compound, space group, system, method, remark, result, measured
ordered CaMg2Te1.5S1.5, "C2/m, no. 12", -, PET-OMAD-S (machine-learned potential), -, "VRH shear modulus G 26.44 GPa; Hill-averaged Young's modulus 65.38 GPa; highest zone-center phonon frequency of the computed cell 313.4 cm-1; energy of mixing ΔE_mix (reference states: CaMg2S3 and CaMg2Te3, both in space group P-3m1) 83.41 meV atom⁻¹; Poisson's ratio (Hill) 0.237; speed of sound (longitudinal, polycrystalline) 4.449 km/s", -
Y3LuCo4, "Cm, no. 8", at 2.5 GPa, DFT-PBEsol, -, density of states within about 0.2 eV of the Fermi energy 0.885 states/eV per atom, -
KPS2, P-3m1, -, PET-OMat-S+D3(BJ) (machine-learned potential), -, "elastic modulus C44 31.70 GPa; Poisson's ratio (Hill) 0.249; speed of sound (longitudinal, polycrystalline) 5.886 km/s; transverse wave speed c_T in a polycrystalline solid 3.402 km/s; Debye temperature Θ_D from the average sound velocity 408.3 K", -
Co5Pd, "P-3m1, no. 164", at 10 GPa, CHGNet 0.3.0 (machine-learned potential), -, V/N 11.2 A^3/atom, -
WSnS2Se2, P-6m2, -, HSE06+D3(BJ), -, lowest zone-centre optic mode frequency (negative when imaginary) 25.84 cm-1, -
Au3Pd2, "I4/mmm, no. 139", -, PET-OMAD-S (machine-learned potential), -, VRH shear modulus G 36.83 GPa; Hill-averaged Young's modulus 103.2 GPa; elastic modulus C11 213.4 GPa; elastic modulus C12 139.3 GPa; elastic modulus C13 168.6 GPa; elastic modulus C33 198.4 GPa, -
rock salt ZrN, -, -3% biaxial strain in the (111) plane, TM, -, V/N 11.6 A^3/atom, unstrained ZrN (Fm-3m): volume = 11.99 Å³/atom (diffraction)
WPt2Cu, "P4/mmm, no. 123", +0.75% biaxial strain in the (100) plane, hybrid DFT (HSE06), -, V/N 14.5 A^3/atom, -
CdZrNi2, "P4/mmm, no. 123", -, SevenNet-l3i5 (machine-learned potential), -, lowest zone-centre optic mode frequency (negative when imaginary) 90.92 cm-1, -
ordered Mg0.4Zn0.6Se0.6S0.4, "Cm, no. 8", -, DFT (LDA), doubtful: it includes the strain energy of another functional's geometry, E_f -0.97 eV atom⁻¹, -
V2TaSn, "Cmcm, no. 63", -, DFT (r2SCAN), -, cell parameter a 6.104 Å; cell length b 9.365 Å; cell parameter along the c axis 4.538 Å; crystallographic density D_x 10.28 g/cc; nearest-neighbor distance averaged over all atoms 2.665 Å; minimum first-shell distance around Ta 2.633 Å, -
La3CuGe3, Imm2, "-3% biaxial strain in the (001) plane, other dimensions held", DFT-PBEsol, -, density of states within about 0.2 eV of the Fermi energy 0.757 states/eV per atom; strain energy per atom 23.12 meV atom⁻¹; average in-plane stress (tensile positive) -5.507 GPa, -